[hybrid DFT (HSE06)] Sr2PtH4 in I4/mmm: calculated largest energy gap near the Fermi level = 1.388 eV, calculated gap between the highest occupied and lowest unoccupied levels = 1.388 eV
[r²SCAN+D4] FrAuI₂Cl in I4/mmm: electron band mass = 0.27 m_e
[mTASK] CrTeSe₄ in P2/m: average DOS within approximately ±0.4 eV of the Fermi level = 0.269 states/eV per atom, spin polarisation of the electronic states near the Fermi level = 33.09 %, maximum local spin moment = 3.374 μB
[hybrid DFT (HSE06)] Li₃Tl₂Br₅ in C2/m: minimum nearest-neighbour distance = 2.511 Å
[mBEEF] rock-salt YS in Fm-3m: average DOS within approximately ±0.2 eV of the Fermi level = 0.444 states/eV per atom, mean magnitude of the group velocity on the Fermi surface = 8.870 10⁵ m/s
[TASK] LiLuSTe(11-20) in P3m1, 6.1 Å slab: CBM depth below vacuum = 2.22 eV
[DFT (r2SCAN)] BaNi₂P₂O₈ in R-3: mean atomic volume = 11.9 Å3/atom [observed: volume = 11.98 Å³/atom (173 K, diffraction)]
[HISS] ordered W₀.₅Mo₀.₅S₀.₅Se₁.₅, V_Se (q = 0) defect (site 1 of 3) in a sheet, cell size N_atoms = 36: calculated largest energy gap near the Fermi level = 1.704 eV, calculated gap between the highest occupied and lowest unoccupied levels = 1.704 eV
[MACE-MPA-0+D3(BJ) (machine-learned potential)] Sr₄BiTe₂Br(100) in I4/mmm, 9.9 Å slab: surface formation energy = 0.48 J m-2
[r²SCAN+rVV10] MgCuAs(10-10) in P6₃mc, 17.7 Å slab (remark: doubtful): vacuum work function = 4.58 eV
[hybrid DFT (HSE06)] MgCd₂STe₂(11-20) in P3m1, 11.0 Å slab: calculated direct band gap = 2.318 eV
[DFT (PBEsol)] PdZn₅ in P-62m: mean atomic volume = 13.7 Å3/atom
[DFT (r2SCAN)] InSn₃(100) in I4/mmm, 4.7 Å slab: vacuum work function = 4.41 eV
[DFT (PBEsol)] TaRuGe in P-6m2, V_Ge (q = 0) defect, 36 atoms per supercell, pure elements as reference: formation energy E_f = 3.11 eV
[DFT (LDA)] Co₃Si in Pmmn: average DOS within approximately ±0.2 eV of the Fermi level = 1.180 states/eV per atom, spin polarisation of the electronic states near the Fermi level = -36.15 %, maximum local spin moment = 0.955 μB
[DFT (PBEsol)] Nb₁₁W(001) in Immm, 9.8 Å slab: vacuum work function = 3.70 eV